DFT results

α-quartz O₂Si | MACE-MPA-0 (machine-learned potential) | V/N: 13.4 Å³ per atom [expt.: volume 12.56 Å³/atom (diffraction)]
CdIn₂O₆Zn₂ (R3m), neutral antisite indium on the cadmium sublattice (In(Cd)), vs. pure elements, 44 atoms/cell | LDA (remark: doubtful: it includes the strain energy of another functional's geometry) | defect formation energy: -1.09 eV
fluorite CdF₂ (110) (Fm3̄m), 9.4 Å slab | LDA | surface energy γ: 0.76 J/m^2
S₂Zr (100) (Pca2₁), 6.4 Å slab | HSE | calculated band gap E_g: 2.07 eV [expt.: bulk S2Zr (P-3m1): band gap 1.7 eV]
VS2 (R-3m), sheet, 3 layers | LDA | D(E) averaged from about 0.2 eV below to about 0.2 eV above E_F: 0.713 states/eV per atom
Ba (111) (Fm3̄m), 14.3 Å slab | GGA-PBEsol (remark: doubtful) | D(E) averaged from about 0.2 eV below to about 0.2 eV above E_F: 1.803 states/eV per atom
Al₄AsP₂Sb (R3m) | GGA-PBEsol | enthalpy of formation: -0.37 eV/atom
InTe, neutral tellurium monovacancy (V(Te)) in a sheet, 36-atom host supercell | HSE06+D3(BJ) | calculated largest eigenvalue gap in the neighborhood of the Fermi level: 1.093 eV | calculated E_LUMO − E_HOMO: 1.093 eV
HfSi₂Ti (Pmn2₁) | GGA-PBE (remark: doubtful: it includes the strain energy of another functional's geometry) | enthalpy of formation: -0.78 eV/atom
CGe₂Si (112̄0) (R3m), 5.3 Å slab | GGA-PBEsol (remark: doubtful: it includes the strain energy of another functional's geometry) | surface energy γ: 1.05 J/m^2
YGaAlN3 (P21) | MACE-MPA-0+D3(BJ) (machine-learned potential) | K_0: 163 GPa
w-BN (P63mc), (10-10) surface, 8.8 Å film | HSEsol | calculated band gap E_g: 5.13 eV [expt.: bulk BN (hexagonal, P63/mmc): band gap 5.9 eV]